formula	space group	system	expt.	theory	remark	result
Pt₄AgTiCu₄	Pmmm	-	-	CHGNet 0.3.0 (machine-learned potential)	without LO-TO splitting	top zone-centre optical mode 184 cm^-1
Au₄Ag₂ZnCd	I4/mmm	+3% uniaxial strain along [110]	-	DFT-PBEsol	-	V/N 17 Å^3/atom
KSe₈	I-4m2	-	-	hybrid DFT (HSE06)	-	lowest zone-center optical phonon frequency (negative if imaginary) -36.38 cm^-1
SrClI	P3m1	-	-	DFT (LDA)	-	lowest zone-center optical phonon frequency (negative if imaginary) 99.27 cm^-1
RbIBr	C2/m	-	-	DFT (r2SCAN)	-	density 3.530 g/cc; ⟨d_NN⟩ 3.138 Å; unit cell dimension a 23.50 Å; unit cell dimension b 4.842 Å; lattice constant c 4.834 Å; ∠(a, c) of the conventional cell 90.43 °
BaPtZn₂	R-3m	-	-	hybrid DFT (HSE06)	-	bulk modulus 56 GPa
BiSbOS₂	Ima2	on the lattice of YBiOS2	-	DFT-PBEsol	-	lowest zone-center optical phonon frequency (negative if imaginary) -106.6 cm^-1
CsRbCu4V2S8	Pm	-	-	optB88-vdW	doubtful: it includes the strain energy of another functional's geometry	E_f -1.0 eV atom⁻¹
NaLiZnTe₂	P3m1	-	-	RPA@r²SCAN	-	E_f -1.0 eV atom⁻¹
In2Al3GaP6	P1	-	-	PET-OMAD-S (machine-learned potential)	-	VRH shear modulus G 36.83 GPa; VRH Young's modulus 95.05 GPa; max. Γ phonon freq. (computed cell) 433.5 cm^-1; E_mix (ref. InAl₂P₃ and InGa₂P₃, both Cc) 0.751 meV/atom; isotropic Poisson ratio (VRH) 0.290; Vickers hardness (empirical model) 5.561 GPa
Mg₂PbSiSb₄	I-4	-1.6% biaxial strain in the (001) plane	-	hybrid DFT (HSE06)	-	V/N 33 Å^3/atom
SrCu₂SiS₃Se	P1	-	-	PET-OMat-S (machine-learned potential)	-	V/N 22 Å^3/atom
Rh₂PdZn₃	P4/mmm	+0.5% biaxial strain in the (100) plane	-	DFT-PBEsol	-	lowest zone-center optical phonon frequency (negative if imaginary) 106.6 cm^-1
Na₂LiInI₄	I4/mmm	-	-	DFT-PBEsol	-	E_f -1.2 eV atom⁻¹
L10 AuCu	P4/mmm	-1.6% uniaxial strain along [001]	unstrained AuCu (P4/mmm): volume = 14.39 Å³/atom (diffraction)	DFT-PBEsol	-	V/N 14 Å^3/atom
SrPbS₂O₈	P-3m1	-	-	r²SCAN+rVV10	-	V/N 16 Å^3/atom
NbRhCo2	P4/mmm	-	-	DFT (LDA)	-	bulk modulus 286 GPa
barium indium oxide	P4/mmm	-	-	DFT (LDA)	without LO-TO splitting	top zone-centre optical mode 730 cm^-1
Rb2AlH5	P4/mmm	-	-	DFT (r2SCAN)	without LO-TO splitting	top zone-centre optical mode 1507 cm^-1
LiSeO3F	C2/m	-	-	SevenNet-l3i5+D3(BJ) (machine-learned potential)	-	V/N 14 Å^3/atom
Mg₂Mn₂S₃Se	R3m	-	-	r²SCAN+rVV10	not the ground state	net spin moment 1.2 μB/atom
Ti₂Te	I4/mmm	-	-	DFT (LDA)	-	density of electronic states g(E) within roughly 0.2 eV on either side of the Fermi level 0.803 states/eV per atom; mean Fermi speed 3.601 10⁵ m/s
Mg3HgS4	P-43m	at 3 GPa	-	GAM	-	V/N 23 Å^3/atom
InGa₃P₃Sb	P3m1	-	-	DFT-PBEsol	doubtful	κ_L,c(300 K) 13.87 W m-1 K-1
La₂CuBiS₅	Ima2	-	-	hybrid DFT (HSE06)	-	lowest zone-center optical phonon frequency (negative if imaginary) -51.74 cm^-1
Mg₂CuInSe₄	I-42m	on the lattice of Mg2CuGaSe4	-	DFT (r2SCAN)	-	⟨d_NN⟩ 2.446 Å; In-site bond length averaged over the 4 nearest neighbours 2.574 Å
K4IBrCl2F4	Amm2	-	-	DFT (r2SCAN)	-	CBM effective mass 1.40 m_e
NaAgYInI₆	R3	+2% biaxial strain in the (0001) plane	-	DFT (r2SCAN)	-	calculated bandgap energy 2.7 eV
MgYNO	Pmc2₁	-	-	DFT (r2SCAN)	doubtful	hole effective mass (harmonic mean over directions) 0.567 m_e
Cd₂Hg₂SeS₂Te	Pm	-	-	PET-MAD-S 1.6 (machine-learned potential)	-	VRH shear modulus G 13.69 GPa; VRH Young's modulus 37.57 GPa; max. Γ phonon freq. (computed cell) 259.6 cm^-1; E_mix (ref. Cd₂Hg₂Se₃Te and Cd₂Hg₂S₃Te, both Pm) 0.339 meV/atom; isotropic Poisson ratio (VRH) 0.372; longitudinal sound velocity v_l (polycrystalline) 3.229 km/s
NbV₅In₂	I4/mmm	-	-	hybrid DFT (HSE06)	-	E_f 0.0 eV atom⁻¹
Fr₂AgAsCl₆	Fm-3m	-	-	r²SCAN+rVV10	-	V/N 28 Å^3/atom